Calculated properties

tetragonal ZrZn3 (I4/mmm) was studied in PET-MAD-S 1.6 (machine-learned potential), where its mean atomic volume equals 16.4 A^3/atom.

Within TPSS, epsilon-FeSi (P213) is found to have a mean atomic volume of 10.7 A^3/atom.

tetragonal ordered Zr0.75Ti0.25O2 (I-42m) was studied in DFT-PBEsol, where its mean atomic volume equals 10.9 A^3/atom.

Within MACE-MPA-0 (machine-learned potential), tetragonal NiCuAl2 (P4/mmm) (-2% biaxial strain in the (001) plane) is found to have a mean atomic volume of 12.4 A^3/atom.

In experiments on unstrained ZnO (P63mc), the volume is 11.90 Å³/atom (298 K, diffraction). Within PET-OMat-S (machine-learned potential), tetragonal ZnO (zinc oxide) (P42/mnm) (-2.25% uniaxial strain along [100]) is found to have a mean atomic volume of 12.9 A^3/atom.

trigonal In4GeTe7 (P-3m1) was studied in DFT (LDA), where its mean atomic volume equals 28.9 A^3/atom.

In the lab, unstrained CuCl (P63mc) shows a volume of 21.25 Å³/atom (diffraction). beta-copper(I) chloride (-1.5% biaxial strain in the (0001) plane) was studied in DFT (LDA), where its mean atomic volume equals 17.9 A^3/atom.

CoCuGeSi (Pmc21) (+1.2% uniaxial strain along [010]) was studied in DFT-PBEsol, where its mean atomic volume equals 13.0 A^3/atom.

Within DFT-PBE, InGaSbAs (R3m) is found to have a mean atomic volume of 29.8 A^3/atom.

Within SevenNet-0 (machine-learned potential), rhombohedral CsNaPb2F6 (R3) is found to have a mean atomic volume of 20.8 A^3/atom.

WMoS2Se2 (P3m1) (+1% biaxial strain in the (0001) plane) was studied in PBE+D3(BJ), where its mean atomic volume equals 18.7 A^3/atom.

Within DFT-PBEsol, monoclinic Sc4In2GaAlN8 (Cm) (+1.5% uniaxial strain along [010]) is found to have a mean atomic volume of 11.1 A^3/atom.